r2SCAN predicts that PbAl2SnO6 [R32, No. 155] has a calculated band gap E_g of 0.26 eV.
GFN1-xTB (tight binding) predicts that ZrSi2N4 [Pm, No. 6] (ε_[100] = -2%, uniaxial) has a volume of 12.5 Å³ per atom.
PBEsol predicts that PtMn [P4/mmm] (+1% biaxial strain in the (110) plane, other dimensions held) (remark: not the ground state) has a net spin moment of 2.13 μB per atom.
r2SCAN gives Be2NiCdAl2 [Pm, No. 6] (under an applied pressure of 12 GPa) a calculated band gap E_g of 0.00 eV.
PBE gives Ni3Zn2Al [P4/mmm] (+2.4% uniaxial strain along [110]) a volume of 12.1 Å³ per atom.
PBE gives CaGaGeH [P3m1] (+2% biaxial strain in the (0001) plane) (remark: doubtful) an average distance from each atom to its closest neighbor of 2.123 Å.
revTPSS gives cubic CoPb2TeO6 (remark: not the ground state; doubtful: it includes the strain energy of another functional's geometry) a formation energy of -1.00 eV per atom.
PBEsol predicts that Zr2Ti3N5 [R-3m] (+3% biaxial strain in the (0001) plane) has a volume of 10.7 Å³ per atom.
revTPSS gives HfSnO4 [Cmmm, No. 65] (ε_[001] = +0.5%, uniaxial) a calculated E_g^dir of 2.230 eV.
r2SCAN gives Ca4RuMnO8 [P4/mmm, No. 123] a net spin moment of 0.32 μB per atom.
PBEsol predicts that In5GaSbAs5 [P3m1, No. 156] has a calculated band gap E_g of 0.00 eV.
PBEsol gives LaSc3O6 [P3m1, No. 156] (with the lattice vectors of LaY3O6) an average distance from each atom to its closest neighbor of 2.188 Å and an average first-shell bond length around the Sc site of 2.212 Å.
r2SCAN predicts that Sc2Al3B3N8 [Pm, No. 6] (remark: doubtful) has an electron band mass of 1.45 mₑ.
MACE-MPA-0 (machine-learned potential) predicts that ScNbO4 [P-4m2, No. 115] (with the lattice vectors of YNbO4) has a minimum optical phonon frequency ω_min at the Γ point (imaginary modes negative) of -157.3 cm-1.
PET-OMAD-S (machine-learned potential) predicts that MgIr2O4 [Fd-3m, No. 227] (+1% equibiaxial strain in (001)) has a strain energy E_s of 1.435 meV atom⁻¹ and a direction-averaged in-plane stress σ_ip (positive for tension) of 1.894 GPa.
PBEsol gives LaCeH6 [R-3m, No. 166] (-3.6% equibiaxial strain in (11-20)) a volume of 9.5 Å³ per atom.
PBEsol predicts that CoSO4 [Cmcm] has a max. atomic spin moment m_s of 2.610 μB. As measured, it has an ordered moment of 3.3 μB (α, for Co, 4.2 K).
MACE-MPA-0 (machine-learned potential) predicts that LaSbO3 [P21/m] (remark: without LO-TO splitting) has a highest Γ-point phonon frequency of 636 cm-1.
r2SCAN predicts that Zn4TeSSe2 [P3m1] (+2% biaxial strain in the (0001) plane, other dimensions held) has an electron band mass of 0.15 mₑ.
vdW-DF predicts that a 2D slab of Bi2Te3 has an electron affinity of 4.54 eV.
PBE predicts that MgSiN2 [R3m] has an electron band mass of 0.26 mₑ.
LDA predicts that PbNbCSn [R3m, No. 160] has an electronic density of states near the Fermi level (within about 0.2 eV) of 0.535 states/eV per atom and a mean Fermi velocity ⟨v_F⟩ of 6.320 10⁵ m/s.
PBE gives SrCaHf2O6 [I-42m, No. 121] a volume of 13.5 Å³ per atom.
PBEsol gives 4H-SiC [P63mc] a volume of 10.5 Å³ per atom. Experimentally, SiC (24-layer polytype, R3m) has a volume of 10.37 Å³/atom (diffraction).
PBE gives RhCoAl2 [P4/mmm, No. 123] (ε_[100] = +0.75%, uniaxial) a c lattice constant of 2.938 Å, a volumetric mass density of 7.056 g/cc, an average distance from each atom to its closest neighbor of 2.538 Å, a minimum distance from Al to its nearest neighbors of 2.538 Å, a maximum first-shell bond length around aluminum of 2.553 Å and an average transverse strain of -0.188 %.
MACE-MPA-0+D3(BJ) (machine-learned potential) predicts that LiBiCl4 [C2/m] (remark: without LO-TO splitting) has a highest Γ-point phonon frequency of 282 cm-1.
PBE predicts that Zr4Ge3Sn [P3m1] has an electronic density of states near the Fermi level (within about 0.2 eV) of 0.616 states/eV per atom.
WC gives t-HfO2 (remark: doubtful) a hole eff. mass (directional harmonic avg.) of 1.232 mₑ.
PBE+D3(BJ) predicts that NaCdP [P6_3mc, No. 186] has a calculated E_g^dir of 0.244 eV.
AM05 predicts that SrPbTi2O6 [I-42m, No. 121] has an electron band mass of 0.60 mₑ.
SevenNet-0 (machine-learned potential) predicts that HfSi5C4Ge2 [P3m1, No. 156] has a formation energy of 0.06 eV per atom.
Stillinger-Weber (force field) predicts that Zn3HgSe4 [Pm, No. 6] has a volume of 24.0 Å³ per atom.